First-principles data

| Compound | Space group | Case | Theory | Result | experiment |
|---|---|---|---|---|---|
| tetragonal PbRu2SnO6 | P4/mmm | at 8 GPa | PBEsol | DOS within ~0.2 eV of E_F 0.943 states/eV per atom | - |
| fcc cobalt metal | - | - | PBEsol | DOS within ~0.2 eV of E_F 1.145 states/eV per atom; average v_F 3.738 10⁵ m/s; spin polarization ratio near the Fermi energy -73.58 %; isotropic shear modulus μ (Hill approximation) 115.3 GPa; VRH Young's modulus 298.6 GPa; stiffness matrix element C11 333.0 GPa | Young's modulus 199.7 GPa (β (fcc), 298 K), C11 225 GPa (298 K); Co (ε, hexagonal, P63/mmc): shear modulus 76 GPa |
| cubic ZrRh3 | Pm-3m | on the lattice of VRh3 | LDA | DOS within ~0.2 eV of E_F 0.721 states/eV per atom; average v_F 5.213 10⁵ m/s | - |
| monoclinic NbTi2Ni2Si3 | Pm | - | LAK | DOS within ~0.2 eV of E_F 0.783 states/eV per atom | - |